First-principles data

orthorhombic SnCu2Se2S [Cmc2_1, No. 36] by DFT (PBEsol) → volume 21.7 Å³ per atom
tetragonal Sn3Zr12NiO32 [I-42m, No. 121] by DFT (r2SCAN) → volume 11.2 Å³ per atom
TiN [P63/mmc], no spin by DFT (r2SCAN) → volume 9.6 Å³ per atom [lab value: TiN (Fm-3m): volume = 9.49 Å³/atom (diffraction)]
tetragonal In2Y4O [I4/mmm, No. 139] by DFT (r2SCAN) → volume 25.2 Å³ per atom
Li2PtSn2 [I41/amd] by r2SCAN+rVV10 → volume 19.4 Å³ per atom
tetragonal CuYAs2 [P4/nmm, No. 129] by DFT (r2SCAN) → volume 18.7 Å³ per atom [lab value: volume = 18.67 Å³/atom (293 K, diffraction)]
monoclinic Mo2FeKO8 [C2/c, No. 15] by r2SCAN+U → volume 16.6 Å³ per atom
orthorhombic Ga3NiCa4 [Pmm2, No. 25] by r2SCAN+rVV10 → volume 24.8 Å³ per atom
cubic Fe64Si63As [Pm-3m, No. 221] by DFT (r2SCAN) → volume 10.2 Å³ per atom
SrB2O4 [Pbcn] by DFT (r2SCAN) → volume 12.3 Å³ per atom [lab value: volume = 12.26 Å³/atom (293 K, diffraction)]
Hf2Fe3Ir [P63/mmc] by DFT (r2SCAN) → volume 14.8 Å³ per atom
monoclinic Ta2Mg3O8 [C2/c, No. 15] by hybrid DFT (HSE06) → volume 12.4 Å³ per atom
pyrochlore Tc2Nd2O7 by DFT (r2SCAN) → volume 13.0 Å³ per atom
monoclinic RhGa3Hg8Cu4S16 [C2, No. 5] by HSEsol → volume 21.3 Å³ per atom
monoclinic Zn2GeSiN4 [P2_1, No. 4] by r2SCANh → volume 10.7 Å³ per atom
rhombohedral Pt2Y3 [R-3, No. 148] by r2SCAN+rVV10 → volume 24.1 Å³ per atom
orthorhombic GaSr4Sb [Pmn2_1, No. 31] by r2SCAN+rVV10 → volume 36.2 Å³ per atom
monoclinic Ag4In4TeO32Se7 [Cm, No. 8] by r2SCANh → volume 14.7 Å³ per atom
rhombohedral NbHfC2 [R3m, No. 160] by DFT (r2SCAN) → volume 12.1 Å³ per atom
orthorhombic CuK2Sb [Cmcm, No. 63] by r2SCAN+rVV10 → volume 31.6 Å³ per atom
tetragonal AlAgGeSe4 [I-4, No. 82] by DFT (r2SCAN) → volume 25.4 Å³ per atom
tetragonal Ir2V [I4_1/amd, No. 141] by DFT (r2SCAN) → volume 13.8 Å³ per atom
cubic Tl4Pt4K3 [I-43m, No. 217] by r2SCAN+rVV10 → volume 26.4 Å³ per atom
tetragonal Cs2TeO2F4 [I4/mmm, No. 139] by DFT (r2SCAN) → volume 21.7 Å³ per atom
cubic Bi8Ni8MoPr7 [F-43m, No. 216] by hybrid DFT (HSE06) → volume 23.6 Å³ per atom
T2-Al2MgC2 [P-3m1, No. 164] by HSEsol → volume 11.2 Å³ per atom [lab value: volume = 11.49 Å³/atom (298 K, diffraction)]
KNb4O6 [P4/mmm] by DFT (r2SCAN) → volume 12.9 Å³ per atom [lab value: volume = 12.86 Å³/atom (diffraction)]
monoclinic InTe3 [P2_1/m, No. 11] by DFT (r2SCAN) → volume 31.7 Å³ per atom
Sr3Al5 [P63/mmc] by DFT (r2SCAN) → volume 26.4 Å³ per atom
orthorhombic CdAgPr [Pnma, No. 62], NM calculation by DFT (r2SCAN) → volume 24.7 Å³ per atom
cubic Co7Fe [Im-3m, No. 229] by DFT (PBEsol) → volume 10.7 Å³ per atom
triclinic Ca12HfTi11B24O72 [P-1, No. 2] by DFT (r2SCAN) → volume 10.5 Å³ per atom